Q: What does r²SCAN-L give for Mo3Ru5 [P-6m2]?
A: The density of states within about 0.2 eV of the Fermi level is 0.934 states/eV per atom.

Q: What does SG4 give for Ir2Si [P-62m] (remark: without LO-TO splitting)?
A: The top optical phonon is 456 cm⁻¹.

Q: What does PBEsol give for ordered CuIn0.5Ga0.5O2 [C2/m] (remark: without LO-TO splitting)?
A: The top optical phonon is 679 cm⁻¹.

Q: What does HSE06 give for ordered Mg0.5Hg0.5GeAs2 [I-4]?
A: The volume is 25.0 Å³ per atom.

Task: estimate the r²SCAN result for ordered Cd0.25Mg0.75S [R-3m].
Answer: volume 18.3 Å³ per atom

Q: What does WC give for LaAl3 [Pm-3m] (remark: doubtful)?
A: The density of states within about 0.2 eV of the Fermi level is 0.490 states/eV per atom and the mean Fermi velocity is 5.630 10⁵ m/s.

Q: What does r²SCAN give for SrMg5P4 [P-3m1] (remark: doubtful: two programs disagree under PBEsol)?
A: The birefringence (extraordinary less ordinary index) is 0.075.

Task: estimate the HISS result for ordered CdS0.75Se0.25 [I4/mmm].
Answer: volume 20.7 Å³ per atom

Task: estimate the r²SCAN+D3(BJ) result for Sb3ScSe2S2Te2 [Cm] (remark: doubtful).
Answer: hole mass (harmonic mean over directions) 1.132 m_e

Task: estimate the r²SCAN result for Ga2CS [I-42d] (on the lattice of Al2CS) (remark: without LO-TO splitting).
Answer: top optical phonon 735 cm⁻¹

Task: estimate the r²SCAN+D3(BJ) result for AcScWO6 [P312].
Answer: mean electron mass 2.25 electron masses

Task: estimate the bond-order (force field) result for wurtzite ZnTe (under biaxial strain of -0.75% in the (10-10) plane).
Answer: volume 27.2 Å³ per atom
Experimentally, unstrained ZnTe (P63mc) has a volume of 27.59 Å³/atom (diffraction).

Q: What does GFN1-xTB (tight binding) give for ZrSi5C6 [R3]?
A: The bulk modulus is 184 GPa.

Task: estimate the PBEsol result for AgGaCl3Br [P1] (+2% strain along [100], no Poisson relaxation).
Answer: theoretical smallest direct gap 3.061 eV

Q: What does r²SCAN give for NaNiO2 [P21/c] (+4.5% shear strain between [100] and [010])?
A: The largest spin moment on one atom is 0.865 μB, the energy relative to the unstrained cell is 3.878 meV/atom and the shear stress is 2.821 GPa.
In the lab, unstrained NaNiO2 (monoclinic Jahn-Teller distorted layered structure, C2/m) shows an ordered moment of 1 μB (powder, for Ni, neutron diffraction).

Task: estimate the HSE06 result for full-Heusler MnRh2Sb [Fm-3m].
Answer: volume 15.5 Å³ per atom

Task: estimate the rev-vdW-DF2 result for Ba2SrS3 [P-3m1].
Answer: hole mass (harmonic mean over directions) 0.514 m_e, shear modulus (Hill average) 29.19 GPa, Young's modulus (Hill average) 72.21 GPa, elastic constant C11 81.71 GPa and elastic constant C12 23.62 GPa

Q: What does HSE06 give for ordered Ga0.5In0.5P [C2/m]?
A: The theoretical band gap is 1.15 eV.
As measured, Ga0.5In0.5P (phase not stated) has a band gap of 1.83 eV (p-type).

Q: What does r²SCAN give for Zn3As2O8 [P-1]?
A: The lowest optical phonon at the zone centre (negative if imaginary) is 17.93 cm⁻¹.

Q: What does PBEsol give for RuRhAl [Cmcm]?
A: The density of states within about 0.2 eV of the Fermi level is 1.047 states/eV per atom.

Task: estimate the r²SCAN0 result for AsSeBr [P3m1] (lattice fixed to that of AsSeCl).
Answer: theoretical smallest direct gap 2.088 eV

Task: estimate the LDA result for LiCu2BiS4 [I-42m].
Answer: density of states within about 0.4 eV of the Fermi level 0.533 states/eV per atom

Q: What does r²SCAN give for Cu3AlS4 [I-42m] (+0.75% uniaxial strain along [001])?
A: The lowest optical phonon at the zone centre (negative if imaginary) is 96.64 cm⁻¹.

Task: estimate the r²SCANh result for Al2Te3Se2 [Cm] (remark: doubtful: it includes the strain energy of another functional's geometry).
Answer: energy of mixing from Al2Se5 and Al2Te5 in the I4/m structure 76.04 meV/atom

Task: estimate the MACE-MPA-0 (machine-learned potential) result for HfFeIrGa [F-43m].
Answer: bulk modulus 184 GPa

Q: What does PBEsol give for NaCdClBr2 [P21/m] (remark: doubtful)?
A: The hole mass (harmonic mean over directions) is 1.006 m_e.

Q: What does PET-MAD-S 1.6 (machine-learned potential) give for KGaSi [P-6m2]?
A: The lowest optical phonon at the zone centre (negative if imaginary) is 107.6 cm⁻¹.

Task: estimate the r²SCAN result for Ca2PbWO6 [C2/m].
Answer: mean electron mass 0.50 electron masses

Task: estimate the HSE12s result for SrCu2O3 [Cmmm].
Answer: density of states within about 0.2 eV of the Fermi level 0.227 states/eV per atom

Task: estimate the r²SCAN result for BaHfBi2 [R-3m].
Answer: density of states within about 0.2 eV of the Fermi level 0.183 states/eV per atom and mean Fermi velocity 5.521 10⁵ m/s

Q: What does PBEsol give for Pb2HgSn3Se6 [C2/m] (-1% strain applied along the [010] axis)?
A: The energy relative to the unstrained cell is 0.414 meV/atom and the uniaxial stress, positive in tension is -0.499 GPa.

Task: estimate the HSE06 result for WRu3 [P4/mmm].
Answer: bulk modulus 348 GPa